Computed values

1. weberite-type Gd3NbO7 (space group Cmcm), neutral Nb-site vacancy: r²SCAN change in total supercell magnetisation on introducing a vacancy 3 μ_B
2. Ru3W (space group P-6m2): r²SCAN volumetric mass density 14.31 g/cc, energy relative to the most stable decomposition products 131 meV per atom, energy of cohesion 6.63 eV atom⁻¹, N(EF) 0.98 per eV per atom
3. O9Te4 (space group R-3): G0W0@r2SCAN calculated fundamental band gap from G₀W₀ 4.20 eV
4. BaCd11 (space group I4_1/amd), (3 1 0) surface plane: r²SCAN surface energy per unit area 0.71 J/m2
5. Hf4MnSb2Zr (space group I4/mcm), (1 0 0) surface plane: r²SCAN H adsorption energy (r2SCAN) -1.16 eV, O adsorption energy (r2SCAN) -3.27 eV, r2SCAN adsorption energy of H relative to that of O 2.12 eV
6. Cu8Si (space group I4/mmm), interstitial Ni: r²SCAN (remark: with the framework broken) binding energy for single-Ni insertion -2.21 eV
7. HfSbSc (space group P4/nmm), (0 0 1) surface plane: the study of adsorption in HSE06 (starting from r2SCAN's structures) adsorption energy E_ads of H at the HSE06 level -0.092 eV
8. Cu3PdZr4 (space group Pmm2), (1 1 1) surface plane: r²SCAN surface energy per unit area 1.63 J/m2
9. Ba3Co10O17 (space group R-3m): a learned potential, on slabs that it relaxed and DFT didn't area-weighted surface energy of the Wulff shape (MLIP-relaxed slabs, no DFT relaxation) 1.24 J/m2, area fraction of the dominant facet family in the Wulff shape (MLIP-relaxed slabs, no DFT relaxation) 31 %, equilibrium morphology flatness from MLFF-optimised slabs without DFT re-optimisation 1.47, elongation of the Wulff construction from slabs optimized with a machine learning interatomic potential but not with DFT 1, Wulff shape sphericity (MLIP-relaxed slabs, no DFT relaxation) 0.92
10. platinum monosulfide (PtS) (space group P4_2/m): r2SCAN+rVV10 magnetic moment 0.00 Bohr magnetons per atom
11. GeNa2Se3 (space group P2_1/c): r²SCAN K0 18 GPa
12. ericlaxmanite (As2Cu4O9): r²SCAN volume per atom 12.1 A^3/atom; vs experimental value: volume = 12.00 Å³/atom (diffraction)
13. GeMgNiO4 (space group Imma): r2SCAN+U magnetic moment 0.00 Bohr magnetons per atom
14. Sc5SiTe4 (space group R-3m): r2SCAN+rVV10 volume per atom 24.4 A^3/atom
15. Ta5B6 (space group Cmmm), (101) surface: r²SCAN surface energy per unit area 3.09 J/m2
16. K16Na16PbO3(TeO3)15 (space group P3): r²SCAN volume per atom 17.8 A^3/atom
17. Hg8MnTe12Zn3 (space group P1): r2SCAN+rVV10 volumetric mass density 7.20 g/cc, energy relative to the most stable decomposition products 8 meV per atom, energy of cohesion 2.13 eV atom⁻¹
18. MnO8Ta2Zn2 (space group C2/c), (0 0 1) surface plane: HSE06, as a correction to r2SCAN+rVV10 IP (HSE06) 6.67 eV, electron affinity χ calculated with HSE06 2.71 eV
19. Ca2O8V3 (space group C2/m), element: O, u: V 2: r2SCAN+U with 2 eV on V formation energy of a surface O vacancy 3.16 eV
20. AgAlMg2Te4 (space group I-42m), Cl interstitial: the study of a defect (r2SCAN+rVV10, against HSE06's band edges) defect formation energy at mid-gap under the most favorable growth conditions 1.60 eV, midgap interstitial formation energy E_form relative to the elemental phase -0.76 eV
21. Pd5Au2Ga (space group I4/mmm), (112) surface: r²SCAN WF 4.92 eV
22. CaAl2Si2-type BaMg2As2 (space group P-3m1): r²SCAN ionisation energy of a hydrogen-like donor 41.2 meV, orbit radius of a donor electron in the hydrogenic model 11.7 Å, static relative permittivity εr screening a point charge 14.3
23. calcium digermanide (CaGe2) (space group P-3m1): r2SCAN+rVV10 shear modulus 35 GPa, Young's modulus E 87 GPa
24. BaC2N4Zn (space group Pbca): r²SCAN STH level depth 1.14 eV, self-trapping energy EST of a hole 0.437 eV